First-principles data

Pb₂Sn₂SeTe₃ [R3m, rhombohedral], (0001)-plane biaxial strain: -1%; r2SCAN+SOC; calculated energy band gap 0.27 eV
Rb4Na2PAs [P-6m2]; LDA; calculated energy band gap 0.25 eV
Pt₅SnSi [P4/mmm, tetragonal]; WC; calculated energy band gap 0.00 eV
NaSbS₂ [C2/c, monoclinic]; PBEsol; calculated energy band gap 0.35 eV; vs expt.: band gap = 1.73 eV (monoclinic, powder, 300 K, UV-Vis diffuse reflectance)
NbTa2Ge2Si4 [C222]; HSE06; calculated energy band gap 0.00 eV
alpha-GeTe, under uniaxial strain of +1% in the [1-100] direction, other dimensions fixed; LDA (remark: doubtful: the k-points may have missed a band edge, or a crossing of bands); calculated energy band gap 0.37 eV; vs expt.: unstrained GeTe (R3m): optical gap = 0.8 eV (crystalline, approximate absorption edge, probably Burstein-shifted above the true gap)
Rb₄ClBr₃ [Pm-3m, cubic], +2.4% strain applied along the [110] axis; HSE06; calculated energy band gap 5.47 eV
Ag2CuAsO4 [I-4]; HSE06; calculated energy band gap 0.19 eV
TiNH [F-43m, cubic]; B1WC; calculated energy band gap 1.28 eV
FeNiP [P-62m, hexagonal], under +5.4% shear between [11-20] and [0001]; LDA; calculated energy band gap 0.00 eV
Hf2TaSe3Te3 [P3m1], -4.5% biaxial strain in the (0001) plane, other dimensions held; r2SCAN+D3(BJ); calculated energy band gap 0.00 eV
TaNbAu [P4/nmm, tetragonal], in the unit cell of TaNbPd; PBEsol+DMFT; calculated energy band gap 0.00 eV
In₄AuSb₅ [Imm2, orthorhombic]; rev-vdW-DF2; calculated energy band gap 0.00 eV
Nb₄Pt [C2/m, monoclinic]; HSE06; calculated energy band gap 0.00 eV
CoPt₂Cu [P4/mmm, tetragonal]; HSE06; calculated energy band gap 0.00 eV
Al₃Ga₂Sb₂As₃ [Cm, monoclinic], (001)-plane biaxial strain: -1%; HISS; calculated energy band gap 1.72 eV
FrSrF3 [Pm-3m]; DD-r2SCANH; calculated energy band gap 11.07 eV
ScAl₃N₄ [Amm2, orthorhombic]; HSE06; calculated energy band gap 4.16 eV
HfSn₃O₈ [Pmmm, orthorhombic]; r2SCANh; calculated energy band gap 3.25 eV
wolframite-type MgWO4 [P2/c], +2% biaxial strain in the (001) plane; HSE06; calculated energy band gap 4.93 eV; vs expt.: unstrained MgWO4 (wolframite, monoclinic, P2/c): band gap = 4.06 eV
GaAl₄N₂P₃ [I-4m2, tetragonal], (001)-plane biaxial strain: -1.2%; r2SCAN (remark: doubtful: the gap is so narrow that the bands may be crossed or inverted); calculated energy band gap 0.08 eV
TaNbCo₃Cu [R3m, rhombohedral]; HSE06; calculated energy band gap 0.00 eV
Al₂AsP [C222, orthorhombic]; TPSSh; calculated energy band gap 2.00 eV
CdIn₂TeSSe₂ [P1, triclinic]; r2SCANh; calculated energy band gap 1.85 eV